{"formula": "La2O7Zr2 pyrochlore", "xc": "optB88-vdW", "rigidity modulus μ of the isotropic aggregate [GPa]": 85.3, "isotropic modulus of elasticity E [GPa]": 218, "isotropic Poisson's ratio": 0.277, "elastic stiffness constant C11 [GPa]": 270, "elastic stiffness constant C12 [GPa]": 109, "elastic stiffness constant C13 [GPa]": 109, "expt.": "shear modulus 94.2 GPa (pyrochlore, ceramic, 298 K, fully dense value, ultrasonic pulse-echo), Young's modulus 236.2 GPa (polycrystal, 95.5% dense, pulse-echo), Poisson's ratio 0.268 (pyrochlore, 298 K, ultrasonic pulse-echo)"}
{"formula": "monoclinic Bi3ClO4", "sg": "C2/c, No. 15", "case": "geometry optimized with r2SCAN", "xc": "G0W0@PBE", "calculated energy gap [eV]": 3.8, "expt.": "optical gap 2.79 eV (at an unstated temperature, on a powder)"}
{"formula": "marcasite-type OsP2", "sg": "Pnnm, No. 58", "xc": "r2SCAN meta-GGA", "volume per atom [Å³ per atom]": 15, "expt.": "volume 14.64 Å³/atom (diffraction)"}
{"formula": "tetragonal Ni3P", "sg": "I-4, No. 82", "xc": "GGA-PBEsol", "volume per atom [Å³ per atom]": 11, "expt.": "volume 10.98 Å³/atom (diffraction)"}
{"formula": "orthorhombic Au3Ho", "sg": "Pmmn, No. 59", "xc": "DFT-LDA", "a [Å]": 4.913, "lattice constant b [Å]": 5.920, "lattice parameter c [Å]": 5.035, "expt.": "a = 4.966, b = 6.06, c = 5.086 Å (diffraction, on the paper's own axes)"}
{"formula": "orthorhombic Al2Fe3Si4", "sg": "Cmcm, No. 63", "xc": "vdW-DF3-opt2", "calculated energy gap [eV]": 0.0}
{"formula": "langasite-type Ga3O14Si2Sr3Ta", "xc": "PBE0", "static k value": 13, "expt.": "static permittivity 17.9 (Ca3Ga2Ge4O14 type, single crystal, along c)"}
{"formula": "cubic BaO3Sn", "sg": "Pm-3m, No. 221", "xc": "rVV10", "elastic stiffness constant C33 [GPa]": 254, "elastic stiffness constant C44 [GPa]": 90.2, "elastic stiffness constant C66 [GPa]": 90.2}
{"formula": "zincblende AsGa", "sg": "F-43m, No. 216", "xc": "LAK", "TO phonon wavenumber at the Brillouin zone centre [1/cm]": 263, "expt.": "zone-centre TO phonon 271 cm⁻¹ (table mostly at 300 K)"}
{"formula": "UAs2", "sg": "P4/nmm", "xc": "RPBE", "remark": "in its own antiferromagnetic order", "magnetization M [μB/atom]": 0.0}
{"formula": "orthorhombic Cl2Cr", "sg": "Pnnm, No. 58", "xc": "revPBE", "remark": "it relaxed far from the starting structure", "a [Å]": 8.031, "lattice constant b [Å]": 9.688, "lattice parameter c [Å]": 3.409, "expt.": "a = 5.974, b = 6.624, c = 3.488 Å (diffraction, on the paper's own axes)"}
{"formula": "Mg48Si34O85(OH)62", "sg": "Pm", "xc": "RPBE", "a [Å]": 7.661, "lattice constant b [Å]": 9.430, "lattice parameter c [Å]": 44.364, "lattice parameter β [degrees]": 91.55}
{"formula": "orthorhombic NiO4S", "sg": "Cmcm, No. 63", "xc": "r2SCAN+rVV10", "enthalpy of formation [eV/atom]": -1.5, "expt.": "formation enthalpy -873 kJ/mol (orthorhombic, 298 K)"}
{"formula": "periclase (MgO)", "xc": "GGA-PBEsol", "maximum Gamma-point phonon wavenumber with the LO-TO correction [1/cm]": 692, "zone-centre longitudinal optic mode frequency [1/cm]": 692, "expt.": "zone-centre LO phonon 728 cm⁻¹"}
{"formula": "MnWO4", "sg": "P2/c", "case": "on the r2SCAN+U structure", "xc": "G0W0@r2SCAN+U", "calculated direct band gap [eV]": 3.52}
{"formula": "post-perovskite CaIrO3", "xc": "vdW-DF3-opt2", "bulk modulus B_0 [GPa]": 172, "expt.": "bulk modulus 181 GPa (single crystal, single-crystal compression to 8 GPa)"}
{"formula": "monoclinic ClInS4Sb2", "sg": "C2/m, No. 12", "xc": "HSE06 hybrid DFT", "volume per atom [Å³ per atom]": 25, "expt.": "volume 24.32 Å³/atom (293 K, diffraction)"}
{"formula": "triclinic CuO4W", "sg": "P-1, No. 2", "case": "geometry optimized with r2SCAN", "xc": "r2SCAN0", "calculated direct band gap [eV]": 4.96}
{"formula": "double perovskite Cl6Cs2FeNa", "xc": "r2SCAN meta-GGA", "remark": "without LO-TO splitting", "ω_max(Γ) [1/cm]": 287, "expt.": "highest zone-centre phonon 299.7 cm⁻¹ (single crystal, 110 K, polarised Raman scattering)"}
{"formula": "Li2SO4·H2O", "sg": "P21", "xc": "B3LYP", "remark": "of the electrons alone, at long wavelengths", "index of refraction": 1.46, "optical birefringence": 0.0263, "expt.": "refractive index 1.487 (powder, at 589 nm, greatest principal value, grain immersion in white light), size of the birefringence 0.025 (single crystal, at 532 nm)"}
{"formula": "sulvanite Cu3S4V", "xc": "r2SCAN+D3", "volume per atom [Å³ per atom]": 19, "expt.": "volume 19.59 Å³/atom (diffraction)"}
{"formula": "rock-salt ZrC", "sg": "Fm-3m", "xc": "r2SCAN+D3", "enthalpy of formation [eV/atom]": -1.0, "expt.": "formation enthalpy -202.1 kJ/mol (cubic, NaCl-type)"}
{"formula": "orthorhombic Sb2Se3", "sg": "Pnma", "xc": "PBE+D3", "remark": "the highest of several in any direction", "zone-centre longitudinal optic mode frequency [1/cm]": 215}
{"formula": "rhombohedral Ca2N", "sg": "R-3m, No. 166", "xc": "GGA-PBE", "a [Å]": 3.604, "lattice parameter c [Å]": 19.256, "expt.": "a = 3.62 Å"}